Computed values

Formula, Space group, System, Theory, Remark, Magnetic moment per atom [μB/atom], expt.
MnPdNi6, P4/mmm, -, vdW-DF-C09, -, 0.78, -
Be12V intermetallic, I4/mmm, -, LDA (VWN), -, 0.01, -
PrFe2Ge2 (praseodymium iron germanide), I4/mmm, -, PBEsol, doubtful, 0.31, "saturation moment per atom = 0.6 μB (in a saturating field, along c, 2 K, SQUID magnetisation at 55 kOe)"
Ba2MnSeO6, R-3m, -, r2SCAN, -, 0.00, -
Mn6ZnGaC2 (manganese zinc gallium carbide), P4/mmm, -, SCAN, -, 1.33, -
La8Ni5B12 (lanthanum nickel boride), C2/m, -, PBE, -, 0.00, -
Sr4Fe6TeO16, Fmm2, -, PBE+U, -, 0.00, -
Mn2BiVO6, Cmcm, -, PBE+U, -, 0.00, -
CoRuAl intermetallic, F-43m, with the lattice vectors of CoCuAl, PBEsol, -, 0.67, -
CuFeCl4 (copper iron chloride), -, "sheet, both in-plane lattice constants changed by +0.5%", PBEsol, -, 0.83, -
CoPd, Pm-3m, -, PBEsol, -, 1.11, CoPd (phase not stated): saturation moment per atom = 1.16 μB
LiFeO2 (lithium iron oxide), R3m, -, PBE, not the ground state; doubtful, 1.22, -
Hf3VS8 (hafnium vanadium sulfide), P-3m1, under biaxial strain of +2% in the (0001) plane, LDA, -, 0.08, -
RbNiBr3 (rubidium nickel bromide), P63/mmc, -, PBE, -, 0.40, -
Sc3FeSi2 (scandium iron silicide), Pnma, -, PBE, -, 0.00, -
Mo3Cr3Pb2, R32, -, PBE, -, 0.32, -
Co2V4Si5, Ibam, -, PBE, -, 0.07, -
CeLaFe2Pb2 intermetallic, P4mm, -, PW91, doubtful, 0.48, -
LaScCr2O6 (lanthanum scandium chromium oxide), R3, under an applied pressure of 5 GPa, PBE, -, 0.00, -
CoNi3Cu8 intermetallic, Pm-3m, -, PBEsol, -, 0.13, -
TlNiO2 (thallium nickel oxide), P63/mmc, -, PBE+U, -, 0.33, -
TiHf2VO8 (titanium hafnium vanadium oxide), P2, -, SCAN, -, 0.08, -
RbGaMnO4 (rubidium gallium manganese oxide), Imm2, -, PBE+U, -, 0.43, -
Cr2TeO6, P42/mnm, -, r2SCAN, not the ground state, 0.67, -